1. calcium dialuminate (No. 15): r²SCAN, at 300 K with vibrations phonon-corrected volume V at 300 K from the r2SCAN meta-GGA 12.51 Å³ per atom [experiment: volume 12.43 Å³/atom (diffraction)]
2. potassium tetracyanothallate(III) (No. 88): r2SCAN meta-GGA density ρ 2.79 g cm⁻³, decomposition energy ΔEd (compound minus competing phases) 493 meV atom⁻¹, cohesion energy 4.92 eV atom⁻¹
3. ordered Mg0.5Zn0.5Te (No. 115): derived from AMSET without the carriers' screening of phonons (r²SCAN's bands fitted to HSE06's, with spin-orbit coupling), and from the phonons' Boltzmann equation (r²SCAN+rVV10) ZT_max (p-type, T = 900 K, κph scaled from 300 K) 0.343
4. CaGe4O9 (C2): r2SCAN meta-GGA density ρ 4.63 g cm⁻³, decomposition energy ΔEd (compound minus competing phases) 35 meV atom⁻¹, cohesion energy 5.10 eV atom⁻¹ [experiment: CaGe4O9 (hexagonal): density 4.61 g/cm³]
5. Ga4GeSb2Te (No. 121), temperature: 300: Boltzmann equation in the hybrid HSE06+D3 mean phonon thermal conductivity at 300 K from Boltzmann transport with the HSE06 hybrid functional 15.92 W/m-K, phonon thermal conductivity κph in the direction where it is lowest, from the Boltzmann equation with HSE06 at 300 K 14.89 W/m-K, HSE06 Boltzmann-transport lattice thermal conductivity anisotropy (highest/lowest direction) at 300 K 1.10, average phonon broadening relative to mode frequency at 300 K from the BTE with the HSE06 hybrid functional 0.75 %, κC/(κP + κC) at 300 K (phonon BTE, HSE06) 0.77 %
6. V2MoRu (Fm-3m): G0W0 from r²SCAN G0W0 quasiparticle lifetime of electrons 2 eV above the Fermi level 6.0 fs, inelastic mean free path of electrons at 2 eV from one-shot GW 1.41 nm, inelastic mean free path of electrons at 5 eV from one-shot GW 1.3 nm, τh at 2 eV (G₀W₀) 11.8 fs, inelastic scattering length of holes at 2 eV in the G0W0 approximation 4.8 nm
7. Y8Sc7Ga (P-6m2): r2SCAN meta-GGA average volume per atom 28.2 Å³ per atom
8. Na3SbO4 (P2/c): r²SCANh average volume per atom 12.0 Å³ per atom [experiment: volume 12.21 Å³/atom (diffraction)]
9. tin sesquioxide (No. 148): optB86b-vdW E_form -1.60 eV atom⁻¹
10. Cu2SiTe3 (No. 9): HSE06, with r²SCAN's spin-orbit correction calculated bandgap of the photodiode absorber 0.87 eV
11. FeIr6Ga5 (No. 71): r²SCAN, with independent particles extinction coefficient κ of the film at a wavelength of 193 nm 1.63, Re(ñ) of the film at 193 nm 2.46, thickness needed to block 193 nm light to OD 3 63 nm
12. ThTe3 (P21/m): HSE06+D3 calculated smallest direct band-gap energy Eg,dir 0.80 eV, density ρ 7.74 g cm⁻³, decomposition energy ΔEd (compound minus competing phases) 12 meV atom⁻¹ [experiment: density 7.44 g/cm³ (monoclinic, X-ray)]
13. AgGa3As2Se2 (No. 115): HSE06 hybrid DFT calculated smallest direct band-gap energy Eg,dir 0.94 eV
14. CsCl-type MnZn: r2SCAN meta-GGA density ρ 7.07 g cm⁻³, decomposition energy ΔEd (compound minus competing phases) -10 meV atom⁻¹, cohesion energy 2.46 eV atom⁻¹, density of states at the Fermi level 0.37 per eV per atom
15. Ca2Cu12Zn5 (No. 166): r2SCAN meta-GGA E_form -0.12 eV atom⁻¹
16. La2B4O9 (No. 2): r2SCAN meta-GGA mean sound velocity (Debye average) 4.28 km s⁻¹, maximum sound velocity over all directions 7.94 km s⁻¹, lowest elastic wave velocity along any direction 3.19 km s⁻¹, polycrystalline acoustic impedance 34.8 MRayl, minimum lattice thermal conductivity at 300 K (Cahill model) 1.37 W/m-K
17. (10-10)-oriented ordered Ge0.25Si0.75O2 surface (No. 154): r2SCAN meta-GGA (remark: perhaps lowered by a distortion) surface energy 2.05 J/m2
18. (013)-oriented LiRhSnO4 surface (No. 74): r2SCAN meta-GGA (remark: may be polar) surface energy 1.36 J/m2
19. Sn4S5 (I4/m): r²SCAN+rVV10 density ρ 4.84 g cm⁻³, decomposition energy ΔEd (compound minus competing phases) 106 meV atom⁻¹, cohesion energy 3.64 eV atom⁻¹, density of states at the Fermi level 0.38 per eV per atom
20. (100)-oriented NaIn2Ga surface (No. 62): r²SCAN+rVV10 surface energy 0.56 J/m2
21. ZnNiSi2O6 (No. 15): HSE06 hybrid DFT calculated electronic band gap 5.27 eV
22. Ta6Ga5 (No. 194): r2SCAN meta-GGA net magnetization 0.00 μB per atom
23. RbIn3O5 (Pnma): r2SCAN meta-GGA bulk elastic modulus 85 GPa
24. Sb3Se4 (No. 166): optB86b-vdW average volume per atom 27.1 Å³ per atom